| Compound | Symmetry | Case | Method | Remark | Result | expt. |
|---|---|---|---|---|---|---|
| AcBi$_{12}$Sc$_{11}$O$_{36}$ | P1 | - | r2SCANh | - | V/N 14 Å³/atom | - |
| Zn2Pt3O8 | P4332 | - | DFT-r2SCAN | - | V/N 12 Å³/atom | - |
| CaZn(CO$_{3}$)$_{2}$ | Pmna | - | PBEsol ΔSCF, scaled to measurement | - | predicted lowest Ce³⁺ 4f → 5d excitation energy 3.26 eV | - |
| silver antimonate | Pnn2 | - | r2SCANh | - | theoretical VBM–CBM gap 2.0 eV | AgSbO3 (phase not stated): band gap = 2.3 eV |
| TaNbSn | P4/nmm | - | DFT-r2SCAN | - | magnetic moment per atom 0.0 μB/atom | - |
| lithium stannate | C2/m | - | DFT-r2SCAN | - | V/N 10 Å³/atom | - |
| Zr6Tc3Ni13Si7 | R3m | - | r2SCAN, from the Fermi surface | - | ⟨ω$_{p}$⟩ 1.43 eV | - |
| Rb₂UBr₆ | P2₁/c, No. 14 | - | HSEsol | - | theoretical min. direct gap 3.03 eV; crystal density 4.32 g/cm^3; energy relative to competing phases 6 meV/atom | - |
| Ti$_{15}$S$_{28}$ | P321 | - | r2SCAN+rVV10 | the magnetic order is undecided | magnetic moment per atom 0.0 μB/atom | - |
| Sc$_{3}$MgCu$_{8}$(10$\bar{1}$0) slab | P3m1 | - | DFT-r2SCAN | - | surface energy σ 1.5 J/m^2 | - |
| BeAl2O4 | Fd-3m | - | DFT-r2SCAN | - | theoretical V(dE_g/dV) -11.75 eV; hydrostatic pressure coefficient of E$_{g}$ 51.4 meV per GPa; theoretical dE_g^dir/d ln V -11.75 eV | - |
| YO(OH) | I4/m | - | DFT-HSE06 | - | theoretical VBM–CBM gap 4.7 eV | - |
| Lu3MgAs3Te | P4/nmm | (001) surface | r2SCAN+rVV10 | - | surface energy σ 0.3 J/m^2 | - |
| CsRbLaPd5As2 | Cmcm | - | DFT-r2SCAN | - | crystal density 7.13 g/cm^3; energy relative to competing phases 3 meV/atom; cohesive energy of the solid 3.85 eV/atom; Fermi-level density of states 0.24 per eV per atom | - |
| PdSb$_{32}$O$_{47}$ | P1 | - | r2SCANh | - | V/N 17 Å³/atom | - |
| RbLa$_{3}$In$_{2}$Te$_{3}$ | P3m1 | - | r2SCAN+rVV10 | - | theoretical VBM–CBM gap 0.0 eV | - |
| Te$_{3}$SO$_{12}$ | P2$_{1}$ | - | DFT-HSE06 | - | theoretical min. direct gap 2.13 eV | - |
| K₃SrCaY₃Mn₄O₁₆ | Cm, no. 8 | - | DFT-r2SCAN | - | enthalpy of formation -2.7 eV/atom | - |
| Sr6Mn2TiGe3O18 | Cmmm | - | DFT-r2SCAN | - | maximum local magnetic moment 2.41 μ_B; μ$_{0M}$ 0.00 T; energy change from FM to the most stable non-FM ordering -44 meV per magnetic atom | - |
| CsCa$_{2}$Cl$_{5}$ | P$\bar{1}$ | - | DFT-HSE06 | - | theoretical VBM–CBM gap 6.8 eV | - |
| RaMo$_{6}$O$_{12}$(100) slab | I4/m | - | DFT-r2SCAN | - | r2SCAN molecular adsorption energy of H$_{2}$ -0.28 eV | - |
| RbPb$_{2}$I$_{5}$ | I4/mcm | - | DFT-HSE06 | - | theoretical VBM–CBM gap 2.6 eV | - |
| CsSc$_{18}$Te$_{21}$ | P$\bar{6}$2m | - | r2SCAN+rVV10 | - | compression modulus 32 GPa | - |
| InAl4N5 | I-4 | - | r2SCANh | - | theoretical min. direct gap 4.13 eV; crystal density 4.34 g/cm^3; energy relative to competing phases 45 meV/atom | Al0.8In0.2N (alloy, P63mc): band gap = 4.44 eV (film, in the basal plane, 300 K, spectroscopic ellipsometry) |